Computed values

Task: estimate the HSE06 result for NaAuP2 (Cm).
Answer: calculated smallest direct gap 1.890 eV

Task: estimate the r2SCAN result for In₃BN₂P₂ (P4̄m2, #115).
Answer: energy of formation -0.03 eV/atom

Q: What does WC give for AlNbO₄ (P2₁/c, #14)?
A: The calculated smallest direct gap is 1.842 eV.

Experimentally, unstrained CoPt3 (Pm-3m) has an ordered moment of 1.64 μB (for Co, polarized neutron diffraction).
Q: What does PBEsol give for CoPt3 (Pm-3m) (+3.6% shear strain between [110] and [001])?
A: The density of states within about 0.2 eV of the Fermi level is 1.370 states/eV per atom, the mean Fermi velocity is 3.205 10⁵ m/s, the spin polarisation near the Fermi level is -39.99 %, the largest spin moment on one atom is 1.938 μB, the energy relative to the unstrained cell is 7.656 meV/atom and the shear stress is 4.834 GPa.

Q: What does PET-OMat-S (machine-learned potential) give for Sr₂HfTe₄ (Pbam, #55)?
A: The energy of formation is -1.27 eV/atom.

Q: What does PBEsol give for zincblende BeO?
A: The highest zone-centre vibration of the computed cell is 915.0 cm⁻¹.

Q: What does SCAN give for ZrTiPd₂Cu₂Al₂ (P4̄m2, #115)?
A: The volume is 14.8 Å³/atom.

Task: estimate the MS0 result for Sc3As2S (Immm) (-3% biaxial strain in the (100) plane).
Answer: volume 19.0 Å³/atom

Task: estimate the r2SCANh+SOC result for LuSb₂O₄Cl (P4/mmm, #123).
Answer: calculated smallest direct gap 2.449 eV

Task: estimate the r2SCAN result for Ti₂VNi (P4/mmm, #123).
Answer: energy of formation -0.19 eV/atom

Q: What does HSE06 give for ordered Ga₀.₄Al₀.₆P (R3m, #160) (under an applied pressure of 4 GPa)?
A: The calculated smallest direct gap is 3.067 eV.

Task: estimate the PBEsol result for ordered Sn₀.₅Ge₂.₅N₄ (F4̄3m, #216) (-0.8% biaxial strain parallel to (001)).
Answer: energy relative to the unstrained cell 1.413 meV/atom and mean in-plane stress, positive in tension -2.717 GPa

As measured, TiAu (Pm-3m) has a volume of 17.23 Å³/atom (diffraction).
Task: estimate the EAM (force field) result for B19 TiAu (Pmma).
Answer: volume 17.9 Å³/atom

Q: What does PBEsol give for full-Heusler ZrNi₂In?
A: The density of states within about 0.2 eV of the Fermi level is 0.802 states/eV per atom and the mean Fermi velocity is 3.385 10⁵ m/s.

Task: estimate the vdW-DF2 result for CuC₄N₂H₄Cl₂ (C2/m, #12).
Answer: lowest optical phonon at the zone centre (negative if imaginary) 90.34 cm⁻¹

Q: What does r2SCAN give for VCrB2 (Amm2)?
A: The lowest optical phonon at the zone centre (negative if imaginary) is 268.8 cm⁻¹.

Q: What does HISS give for CuAl2-type In2Cu (I4/mcm)?
A: The lowest optical phonon at the zone centre (negative if imaginary) is 69.75 cm⁻¹.

Q: What does PET-OMat-S (machine-learned potential) give for Au₂AgCoIn₂ (P4̄m2, #115) (remark: not the ground state)?
A: The energy of formation is 0.11 eV/atom.

Q: What does SCAN+rVV10 give for CaGeTe₂ (Pm, #6)?
A: The energy of formation is -0.91 eV/atom.

Q: What does GW (G0W0 from HSE06) give for LiN₃ (R3̄m, #166)?
A: The calculated band gap is 7.66 eV.

Task: estimate the r2SCAN result for CaLaPd₂As₂ (P3̄m1, #164).
Answer: density of states within about 0.2 eV of the Fermi level 0.250 states/eV per atom

Q: What does HLE17 give for CaZrCo₂ (P4/mmm, #123)?
A: The net moment is 0.23 μB/atom.

Q: What does r2SCAN give for ScTiAg₄Al₂ (P4/mmm, #123)?
A: The phonon-limited resistivity at 300 K is 19.9 μΩ cm.

Task: estimate the r2SCAN result for CaMg₃Zn (I4mm, #107).
Answer: calculated band gap 0.00 eV